crystal & space group & case & theory & remark & result & lab value \\
\hline
Ga2Al3Sb2As3 & R3m & - & PET-MAD-S 1.6 (machine-learned potential) & - & elastic constant C44 31.81 GPa & - \\
Hf2ZnMgO6 & R3, No. 146 & - & LDA & doubtful & hole mass (harmonic mean over directions) 2.207 m_e & - \\
Y2GeSiO7 & Cm & +0.5% biaxial strain in the (010) plane & PBE & - & volume 14.0 Å³/atom & - \\
ZnNa2S2 & Ibam, No. 72 & - & LDA & - & hole mass (harmonic mean over directions) 0.642 m_e & - \\
TmFeO3 & Cc & - & PBE+U & - & volume 12.4 Å³/atom & TmFeO3 (Pnma): volume = 11.10 Å³/atom (diffraction) \\
Zn4SbAs & P4mm, No. 99 & - & PET-MAD-S 1.6 (machine-learned potential) & without LO-TO splitting & top optical phonon 166 cm-1 & - \\
AuAg2In3 & Amm2 & - & PBE & - & computed band gap 0.00 eV & - \\
Nb5MoN6 & Amm2 & -1% uniaxial strain along [010] & PBE & - & density of states within about 0.4 eV of the Fermi level 0.218 states/eV per atom; energy relative to the unstrained cell 1.702 meV/atom; uniaxial stress, positive in tension -5.058 GPa & - \\
B2 ZrRu & Pm-3m & - & LDA & without LO-TO splitting & top optical phonon 193 cm-1 & - \\
Mn2Fe3Co3 & Pmm2 & +1.2% uniaxial strain along [100] & r2SCAN & - & net moment 2.37 μB/atom & - \\
ZnLiF3 & Cmcm, No. 63 & at 4 GPa & PBE & - & longest distance from F to its first shell of neighbours 2.080 Å; change in volume -5.852 % & - \\
Al2NP & P3m1 & - & HSE06 & - & computed band gap 0.25 eV & - \\